Calculated properties

InLa2SrN [P4/mmm, #123] / DFT-r2SCAN / density of states within about 0.4 eV of the Fermi level 0.516 states/eV per atom
ordered PbS0.8Se0.2 [C2/m, #12], constrained to the Ca5S4Se lattice / DFT-PBEsol / lowest optical phonon at the zone centre (negative if imaginary) 51.97 cm⁻¹
SbNbO4 [Cmc21, #36] / DFT-HSE06 / longest distance from Sb to its first shell of neighbours 2.184 Å
Cu2Ir [C2/m, #12] / PET-OMat-S (machine-learned potential) / volume 13 Å³/atom
hexagonal-diamond germanium [P63/mmc, #194], [1-100] axis strained uniaxially by +2% / DFT-r2SCAN / computed band gap 0.0 eV
ScFe2MoN [P4/mmm, #123], constrained to the MoFe2GaN lattice / SevenNet-l3i5 (machine-learned potential) / lowest optical phonon at the zone centre (negative if imaginary) -195.2 cm⁻¹
Ni2GeO4 [Fd-3m], at 4 GPa / HSE12s (remark: without LO-TO splitting) / highest zone-center phonon frequency 822 cm-1
Mg5HgO6 [P-6m2] / DFT-r2SCAN / onset of strong absorption (10 per μm) 4.783 eV / reflectance at 589 nm 8.977 % / refractive index at 589 nm 1.835 / extinction coefficient at 589 nm 0.163 / refractive index at 193 nm 1.898 / extinction coefficient at 193 nm 0.436
CuNiRuTa [Pmmm, #47], (001) plane strained biaxially by -2.4% / MS0 / density of states within about 0.2 eV of the Fermi level 0.183 states/eV per atom / mean Fermi velocity 4.324 10⁵ m/s / energy relative to the unstrained cell 23.59 meV/atom / mean in-plane stress, positive in tension -12.51 GPa
LaKFr2I6 [Fm-3m, #225] / SCAN+rVV10 / volume 53 Å³/atom
potassium hexafluorophosphate (KPF6) [R-3, #148] / RPA@r2SCAN / formation energy -2.9 eV/atom; vs observed: KPF6 (phase not stated): formation enthalpy -2350.6 kJ/mol
LaCo3Cu2 [P6/mmm] / PET-OMat-S (machine-learned potential) / volume 15 Å³/atom
Pb2GeSeTe2 [Imm2, #44] / DFT (LDA) / computed smallest direct gap 0.308 eV
Sn3Ge8Pb [P3m1, #156] / DFT-PBEsol / volume 27 Å³/atom
MgCd2HgSe4 [I-42m] / DFT-HSE06 / computed band gap 1.6 eV
strontium superoxide (SrO4) [C2/c, #15] / DFT-PBEsol / lowest optical phonon at the zone centre (negative if imaginary) 67.04 cm⁻¹
low quartz (silicon dioxide), P = 4.5 GPa / DFT-r2SCAN / bulk modulus 61 GPa; vs observed: SiO2 (quartz, P3121) at ambient pressure: bulk modulus 37 GPa (adiabatic)
Sn4SrSe2S3 [Imm2, #44] / DFT-PBEsol (remark: doubtful: the cell and its end members may not have kept one structure) / energy of mixing from SrSn4Se5 and SrSn4S5 in the Immm structure 5.472 meV/atom
CoNb2 [I4/mcm, #140], (110) plane strained biaxially by +1.5% / DFT-PBEsol / volume 15 Å³/atom
ThNa2As2 [P-3m1, #164], (11-20) plane strained biaxially by +2.4% / DFT-PBEsol (remark: without LO-TO splitting) / highest zone-center phonon frequency 189 cm-1
AgZn4Y [F-43m, #216] / DFT-PBEsol / formation energy -0.2 eV/atom
BiInTi6 [Pm-3, #200] / DFT-PBEsol (remark: without LO-TO splitting) / highest zone-center phonon frequency 308 cm-1
BaSrPb [F-43m] / DFT (LDA) / lowest optical phonon at the zone centre (negative if imaginary) 81.76 cm⁻¹
Co2SrAs2 [I4/mmm, #139] / DFT-r2SCAN (remark: without LO-TO splitting) / highest zone-center phonon frequency 277 cm-1
Cd2Ba2O2SeTe [P3m1, #156] / DFT-PBEsol / lowest optical phonon at the zone centre (negative if imaginary) 38.14 cm⁻¹
ZnPtSr [P-6m2, #187] / DFT-r2SCAN / formation energy -0.8 eV/atom
InTi2ScC [P4/mmm, #123] / PET-OMat-S (machine-learned potential) / bulk modulus 125 GPa
chalcopyrite copper gallium disulfide [I-42d, #122] / DFT-PBEsol / volume 18 Å³/atom; vs observed: volume 18.72 Å³/atom (diffraction)
NbWGe2 [P-6m2, #187] / DFT-HSE06 / density of states within about 0.2 eV of the Fermi level 0.493 states/eV per atom / mean Fermi velocity 4.601 10⁵ m/s
Al2Ru2LaB [P4/mmm, #123] / DFT-HSE06 / computed band gap 0.0 eV
BiIn2SbSe4 [P2/m, #10], (001) plane strained biaxially by +0.8% / DFT-PBEsol / volume 27 Å³/atom
Ta3W2Ru [P3m1] / DFT-PBEsol / volume 16 Å³/atom